Calculated properties

At the DFT (r2SCAN) level, N5Nb2Ti3 (I4/mmm, no. 139) (+3% uniaxial strain parallel to [100]) shows a cell parameter along the c axis of 21.48 angstrom, a ρ of 6.510 g/cc, an average nearest-neighbor distance of 2.126 angstrom, a d_min(N–first shell) of 2.076 angstrom, a longest N bond length in the first coordination shell of 2.179 angstrom and an average Poisson strain of -0.812 %.
According to DFT (PBEsol), tetragonal O3PbTi (remark: doubtful) has a cell parameter along the c axis of 4.259 angstrom. Experimentally, O3PbTi (P4mm) has a = 3.904, c = 4.151 Å (tetragonal).
At the rev-vdW-DF2 level, Ge2Sc2Te5 (P-3m1, no. 164) ((10-10)-plane biaxial strain: +0.8%) shows a cell parameter along the c axis of 17.20 angstrom, a ρ of 5.579 g/cc, an average nearest-neighbor distance of 2.918 angstrom, a d_min(Ge–first shell) of 2.967 angstrom, a longest Ge bond length in the first coordination shell of 3.002 angstrom and a strain perpendicular to the (10-10) plane of -0.386 %.
At the DFT (PBE) level, Al2C4Ti3W3 (P-3m1, no. 164) ((10-10)-plane biaxial strain: -2.25%) shows a cell parameter along the c axis of 18.32 angstrom, a ρ of 9.185 g/cc, an average nearest-neighbor distance of 2.205 angstrom, a d_min(Al–first shell) of 2.742 angstrom, a longest Al bond length in the first coordination shell of 3.043 angstrom and a strain perpendicular to the (10-10) plane of 1.437 %.
At the DFT-LDA level, GaLu2O6Sc (P-6m2, no. 187) (+1.5% uniaxial strain parallel to [1-100]) shows a cell parameter along the c axis of 11.72 angstrom, a ρ of 7.637 g/cc, an average nearest-neighbor distance of 2.012 angstrom, a d_min(Ga–first shell) of 1.868 angstrom, a longest Ga bond length in the first coordination shell of 2.011 angstrom and an average Poisson strain of -0.512 %.
At the DFT (PBEsol) level, ordered SrZr0.5Ti0.5O3 (I4/m, no. 87) (remark: doubtful) shows a cell parameter along the c axis of 8.085 angstrom and a mean distance d_avg of the 6 nearest atoms from the Zr site of 2.078 angstrom.
According to DFT (PBE), CuFe2O6Sr3 (P4/mmm, no. 123) (+2.25% uniaxial strain parallel to [100]) has a cell parameter along the c axis of 10.59 angstrom, a ρ of 5.314 g/cc, an average nearest-neighbor distance of 2.130 angstrom, a d_min(Cu–first shell) of 1.955 angstrom, a longest Cu bond length in the first coordination shell of 2.016 angstrom and an average Poisson strain of -0.610 %.
According to DFT (PBEsol), rhombohedral Ba2BiO6Ta ((10-10)-plane biaxial strain: +2.4%) has a cell parameter along the c axis of 15.00 angstrom, a d_min(O–first shell) of 1.995 angstrom and a longest O bond length in the first coordination shell of 2.011 angstrom.
According to DFT (PBEsol), Cl2CsITi (P4/mmm, no. 123) (-2.25% uniaxial strain parallel to [100]) has a cell parameter along the c axis of 5.696 angstrom, a ρ of 4.321 g/cc, an average nearest-neighbor distance of 2.791 angstrom, a d_min(Ti–first shell) of 2.478 angstrom, a longest Ti bond length in the first coordination shell of 2.848 angstrom and an average Poisson strain of 0.905 %.
According to DFT (PBE), CuILi2S3Te (Cm, no. 8) (remark: doubtful) has a cell parameter along the c axis of 5.802 angstrom.
According to DFT (r2SCAN), LaYO3 (P3m1) (+3% biaxial strain in the (10-10) plane) has a cell parameter along the c axis of 6.171 angstrom, a ρ of 5.959 g/cc, an average nearest-neighbor distance of 2.309 angstrom, a d_min(Y–first shell) of 2.236 angstrom, a longest Y bond length in the first coordination shell of 2.256 angstrom and a strain perpendicular to the (10-10) plane of -3.273 %.
At the DFT (PBE) level, CuAl2-type NiZr2 (-3% uniaxial strain parallel to [100]) shows a cell parameter along the c axis of 5.274 angstrom, a ρ of 7.259 g/cc, an average nearest-neighbor distance of 2.694 angstrom, a d_min(Zr–first shell) of 2.723 angstrom, a longest Zr bond length in the first coordination shell of 3.490 angstrom and an average Poisson strain of 1.365 %. Measurements on unstrained NiZr2 (I4/mcm) find a density of 7.234 g/cm³ (single crystal, 293 K). Measurements on unstrained NiZr2 (I4/mcm) find a = 6.509, c = 5.259 Å (303 K, powder XRD).
According to DFT (PBE), ordered HgSe0.4Te0.6 (R3m, no. 160) ((001)-plane biaxial strain: +3%) has a cell parameter along the c axis of 54.99 angstrom, a ρ of 7.198 g/cc, an average nearest-neighbor distance of 2.798 angstrom, a d_min(Te–first shell) of 2.866 angstrom, a longest Te bond length in the first coordination shell of 2.893 angstrom and a strain perpendicular to the (001) plane of -2.204 %.
At the DFT (PBE) level, Sr2HfTiO6 (Amm2) (remark: doubtful) shows a cell parameter along the c axis of 5.846 angstrom and a mean distance d_avg of the 6 nearest atoms from the Hf site of 2.069 angstrom.
At the DFT (PBEsol) level, NiSi4Ti (R-3m, no. 166) (-4.5% uniaxial strain parallel to [1-100]) shows a cell parameter along the c axis of 22.76 angstrom, a ρ of 4.265 g/cc, an average nearest-neighbor distance of 2.345 angstrom, a d_min(Ni–first shell) of 2.295 angstrom, a longest Ni bond length in the first coordination shell of 2.338 angstrom and an average Poisson strain of 1.464 %.
According to DFT (r2SCAN), PbS2 (I4/mcm, no. 140) ((100)-plane biaxial strain: +0.5%) has a cell parameter along the c axis of 7.590 angstrom, a ρ of 6.283 g/cc, an average nearest-neighbor distance of 2.411 angstrom, a d_min(S–first shell) of 2.071 angstrom, a longest S bond length in the first coordination shell of 2.071 angstrom and a strain perpendicular to the (100) plane of -0.604 %.